ilmenite lithium niobate | PBEsol | theoretical band gap E_g 4.0 eV [observed: LiNbO3 (R3c): band gap = 4.0 eV (approximate)]
B27-titanium monoboride(001) slab, film 4.6 angstroms in thickness | PBE | theoretical band gap E_g 0.0 eV [observed: bulk TiB (Pnma): band gap = 0 eV (a metal, no gap)]
hexagonal Al3Nb3N8 (aluminum niobium nitride) (P-6) | HSE06@PBE | theoretical band gap E_g 2.0 eV
orthorhombic bismuth selenoiodide(010) slab (Pnma), film 8.4 angstroms in thickness | PBE | theoretical band gap E_g 1.9 eV [observed: bulk BiSeI (Pnma): optical gap = 1.28 eV (optical absorption)]
zinc-blende gallium phosphide (F-43m) | PBEsol | theoretical band gap E_g 1.5 eV [observed: band gap = 2.2 eV]
4H-silicon carbide (P63mc) | RPBE | theoretical band gap E_g 2.2 eV [observed: band gap = 3.3 eV (4H, approximate)]
zinc-blende AlP (F-43m) | vdW-DF-cx | theoretical band gap E_g 1.6 eV [observed: band gap = 2.43 eV (zinc blende, 298 K)]
tetragonal ordered Hf0.5Zr0.5GeO4 (I-4) | PBE | theoretical band gap E_g 3.9 eV
monoclinic Ga2AlB3N6 (Cm) | HSE03 | theoretical band gap E_g 4.0 eV
KYS2 (R-3m) | HSE06 | theoretical band gap E_g 3.4 eV [observed: KYS2 (R-3m): band gap = 4.01 eV (doped, band edge in photoluminescence excitation)]
YCu (Pm-3m), (110) surface, 4.8 Å film | PBE | theoretical band gap E_g 0.0 eV [observed: bulk YCu (B2 (CsCl type), Pm-3m): band gap = 0 eV (a metal, no gap)]
anatase-type zirconia | HSE06@PBE | theoretical band gap E_g 5.8 eV [observed: ZrO2 (phase not stated): band gap = 5.8 eV (indirect)]
monoclinic ordered Si1.5Ge1.5N4 (Pm) | HSE06@PBE | theoretical band gap E_g 4.8 eV
monoclinic ordered Hf0.5Zr0.5Cl4 (P2) | PBEsol | theoretical band gap E_g 3.5 eV
cubic ordered Al0.75Ga0.25As (P-43m) | HSE06@PBE | theoretical band gap E_g 1.8 eV [observed: Al0.75Ga0.25As (alloy, F-43m): band gap = 2.0 eV (300 K, indirect, Schottky barrier photoresponse)]
Y2ScInF12 (I-42m) | r2SCAN | theoretical band gap E_g 6.4 eV
hexagonal indium monosulfide (P63/mmc), sheet, 4-layer-thick film | PBE+D3(BJ) | theoretical band gap E_g 1.1 eV [observed: bulk InS (β, orthorhombic, Pnnm): band gap = 2.07 eV (indirect)]
monoclinic Ca2Mn3O8 (calcium manganese oxide) (C2/m) | revPBE | theoretical band gap E_g 1.0 eV
CaLaCd2 intermetallic, (110) film, t ≈ 11 Å, outermost Ca atoms replaced with Y | PBEsol | theoretical band gap E_g 0.0 eV
monoclinic AlScGaIn3N6 (Cm) | PBEsol | theoretical band gap E_g 0.9 eV
tetragonal SnRbCsI4Br2 (I-4m2) | HSE06 | theoretical band gap E_g 1.0 eV
beta-Ge3N4 (P63/m), (0001) surface, 7.7 Å film | PBE0@PBE | theoretical band gap E_g 2.7 eV
orthorhombic tin monosulfide(110) slab (Pnma), film 5.6 angstroms in thickness | HSE06@PBE | theoretical band gap E_g 1.3 eV [observed: bulk SnS (herzenbergite, Pnma): band gap = 1.1 eV (indirect)]
monoclinic Ca2Ti2MnO8 (calcium titanium manganese oxide) (C2/m), (110) facet, film 15.6 angstroms in thickness | B3LYP | theoretical band gap E_g 4.2 eV